SrBiO2I [Cmcm] (-1% uniaxial strain along [100]) was studied in DFT (PBEsol) (remark: without LO-TO splitting), where its highest Γ-point phonon frequency equals 523 cm-1. Within PBE+D3(BJ), SiS2-type BeBr2 (ε_[001] = +1.5%, uniaxial) (remark: without LO-TO splitting) is found to have a highest Γ-point phonon frequency of 585 cm-1. Measurements on unstrained BeBr2 (Ibam) find a highest zone-centre phonon of 585 cm⁻¹ (powder, Raman spectroscopy). trigonal Al3NPAs [P3m1] was studied in PET-OMAD-S (machine-learned potential) (remark: without LO-TO splitting), where its highest Γ-point phonon frequency equals 659 cm-1. Sc4GaN5 [I4/mmm] was studied in PET-OMAD-S (machine-learned potential) (remark: without LO-TO splitting), where its highest Γ-point phonon frequency equals 701 cm-1. Within DFT (PBEsol), paraelectric LiTaO3 (ε_[1-100] = -0.75%, uniaxial) (remark: without LO-TO splitting) is found to have a highest Γ-point phonon frequency of 906 cm-1. monoclinic Ga5AlSbAs5 [Pm] was studied in GFN1-xTB (tight binding) (remark: without LO-TO splitting), where its highest Γ-point phonon frequency equals 345 cm-1. Within SevenNet-l3i5 (machine-learned potential), Ir2ZnC2 [I4/mmm] (remark: doubtful: it relaxed to a cell whose proportions differ from the given one's by over 8%; without LO-TO splitting) is found to have a highest Γ-point phonon frequency of 777 cm-1. Within DFT (PBE), trigonal YScGaN3 [P3m1] (under biaxial strain of -3% in the (0001) plane, other dimensions fixed) (remark: without LO-TO splitting) is found to have a highest Γ-point phonon frequency of 643 cm-1.